[r2SCAN+rVV10] C8H26Al2N4 in P-1: volume per atom = 8.1 Å3/atom
[DFT (PBEsol)] In4SbAs3Sn4S4 in R3m: volume per atom = 27.1 Å3/atom
[TM] V3Te2Se2 in C2/m, AFM, alternating (010) planes: volume per atom = 19.8 Å3/atom
[DFT (PBEsol)] ZrCoGe in Pnma, under biaxial strain of -0.5% in the (001) plane: volume per atom = 15.0 Å3/atom
[DFT (PBEsol)] tetragonal Cu3AsS4: volume per atom = 17.8 Å3/atom [observed: Cu3AsS4 (Pmn21): volume = 18.46 Å³/atom (diffraction)]
[MACE-MPA-0 (machine-learned potential)] BaZn2Bi2 in I4/mmm, [110] axis strained uniaxially by +0.5%: volume per atom = 29.1 Å3/atom
[PET-OMAD-S (machine-learned potential)] tetragonal calcium titanate perovskite, [100] axis strained uniaxially by +0.8%: volume per atom = 11.1 Å3/atom [observed: unstrained CaTiO3 (I4/mcm): volume = 11.76 Å³/atom (298 K, diffraction)]
[DFT (PBEsol)] Zn3Hg5Se4Te4 in Cm, Cm order with 58% unlike pairs: volume per atom = 29.1 Å3/atom
[rev-vdW-DF2] Sn2WMoSe8 in P3m1: volume per atom = 22.8 Å3/atom
[SG4] Pd2NiPtGe2 in P-4m2: volume per atom = 14.4 Å3/atom
[HSE06 hybrid DFT] 211 MAX phase Ti2AlC, [0001] axis strained uniaxially by -1%: volume per atom = 13.6 Å3/atom
[HSE06 hybrid DFT] TiCr2Co9 in P4/mmm: volume per atom = 10.3 Å3/atom
[DFT-LDA] AgInTe2 in Pmc21: volume per atom = 32.6 Å3/atom [observed: AgInTe2 (I-42d): volume = 33.02 Å³/atom (diffraction)]
[r2SCAN+D3(BJ)] ZnBi2 in P6/mmm: volume per atom = 28.0 Å3/atom
[HSE06+D3] OCl2 in I41/amd, external pressure of 2 GPa: volume per atom = 20.6 Å3/atom
[PET-OMAD-S (machine-learned potential)] MgAg2SiTe4 in I-42m: volume per atom = 30.6 Å3/atom